{"compound": "Pd2ZrTe2", "space_group": "I-42d", "method": "r2SCAN+rVV10", "average volume per atom [A^3/atom]": 24.6}
{"compound": "BiAlO3", "space_group": "P4mm", "method": "r²SCAN", "average volume per atom [A^3/atom]": 11.8}
{"compound": "LiBe2F5", "space_group": "P2_1", "method": "r2SCAN+rVV10", "average volume per atom [A^3/atom]": 10.6}
{"compound": "ordered BiI2.5Cl0.5", "space_group": "P1", "method": "r2SCAN+rVV10", "average volume per atom [A^3/atom]": 41.5}
{"compound": "SrAgP", "space_group": "P-6m2", "method": "r2SCAN+rVV10", "average volume per atom [A^3/atom]": 23.2, "measured": "SrAgP (P63/mmc): volume = 23.09 Å³/atom (diffraction)"}
{"compound": "TaReO6", "space_group": "R3", "method": "GGA-PBEsol", "average volume per atom [A^3/atom]": 14.0}
{"compound": "zincite (zinc oxide)", "method": "GGA-PBEsol", "average volume per atom [A^3/atom]": 11.8, "measured": "volume = 11.80 Å³/atom (diffraction)"}
{"compound": "Au2InGa2", "space_group": "P6_3/mmc", "method": "r²SCAN", "average volume per atom [A^3/atom]": 20.2}
{"compound": "YInAl2", "space_group": "P4/mmm", "method": "GGA-PBE", "average volume per atom [A^3/atom]": 21.2}
{"compound": "TiMo", "space_group": "Fd-3m", "method": "r²SCAN", "average volume per atom [A^3/atom]": 16.0}
{"compound": "CeRuBN", "space_group": "P4/nmm", "method": "r²SCAN", "average volume per atom [A^3/atom]": 13.4}
{"compound": "RbK3BH4", "space_group": "P-4m2", "system": "non-spin-polarized", "method": "r²SCAN", "average volume per atom [A^3/atom]": 35.0}
{"compound": "Sr2PbSe3", "space_group": "Immm", "method": "r2SCAN+rVV10", "average volume per atom [A^3/atom]": 30.0}
{"compound": "NaSr2Ge2N2", "space_group": "P2_1/m", "method": "r2SCAN+rVV10", "average volume per atom [A^3/atom]": 21.7}
{"compound": "NaTi2N3", "space_group": "Imm2", "method": "GGA-PBEsol", "average volume per atom [A^3/atom]": 11.0}
{"compound": "Zr6ReTe2", "space_group": "P-62m", "method": "r²SCAN", "average volume per atom [A^3/atom]": 21.9}